formula	space group	method	remark	result	measured
IrAg2RbCl6	No. 148	DFT-HSE06	-	calculated VBM–CBM gap 3.69 eV	-
Pb2YbP2	No. 166	r²SCAN+rVV10	-	5d orbital population per Yb atom (occupied states) 1.8; 4f orbital population per Yb atom (occupied states) 13.8; barycentre of the filled part of the Yb 4f band referenced to the Fermi energy -0.40 eV; 6s orbital population per Pb atom (occupied states) 1.8; barycentre of the filled part of the Pb 6s band referenced to the Fermi energy -8.64 eV; 6p orbital population per Pb atom (occupied states) 1.9	-
SnGa4Pd3Ca2	No. 115	DFT-r2SCAN	-	spectral reflectance R(λ) at 450 nm 49 %; spectral reflectance R(λ) at 550 nm 56 %; spectral reflectance R(λ) at 633 nm 68 %; spectral reflectance R(λ) at 650 nm 69 %	-
AgGdTlTe3	No. 63	r²SCAN+rVV10	-	average partial charge on thallium by Bader partitioning 0.52 e; average partial charge on silver by Bader partitioning -0.01 e; average partial charge on gadolinium by Bader partitioning 1.69 e; average partial charge on tellurium by Bader partitioning -0.73 e	-
Ba5Rh3N3	P-62m	DFT-r2SCAN	-	5p orbital population per Ba atom (occupied states) 6.0; barycentre of the filled part of the Ba 5p band referenced to the Fermi energy -14.16 eV; 4d orbital population per Rh atom (occupied states) 8.1; barycentre of the filled part of the Rh 4d band referenced to the Fermi energy -2.71 eV; 2p orbital population per N atom (occupied states) 4.3; barycentre of the filled part of the N 2p band referenced to the Fermi energy -4.27 eV	-
Pd2IrV	No. 40	DFT-r2SCAN	-	DOS at EF with SOC 0.88 per eV per atom	-
TcRbCsO4	No. 11	DFT-r2SCAN	-	TCW -2.0 K	-
Cr2BiNa3S6	No. 12	DFT-HSE06	-	calculated VBM–CBM gap 1.83 eV	-
InBaGe	No. 194	DFT-r2SCAN	-	ρ × λ (worst axis) 35.9 ×10⁻¹⁶ Ω m²	-
Mn3Sn5Br16	Cm	r²SCAN+U+rVV10	-	width of the fully spin-polarized energy window below the VBM 0.00 eV; onset of opposite-spin states above the bottom of the conduction band 0.04 eV	-
GaZn5Ba6	No. 65	DFT-r2SCAN	-	ε1 at 633 nm -6.1; optical dielectric constant (imaginary part, 633 nm) 14	-
modderite (CoAs)	-	DFT-r2SCAN	metallic, and in good metals electrons carry most of the heat	Pugh's ratio B/G 1.88; longitudinal acoustic velocity 5.73 km/s; shear wave velocity 3.20 km/s; mean sound velocity vm 3.56 km/s; Debye temperature θD 448 K; minimal lattice thermal conductivity (k_min) 1.2 W/mK	Debye temperature 397 K (orthorhombic MnP-type, single crystal, calorimetric, heat capacity)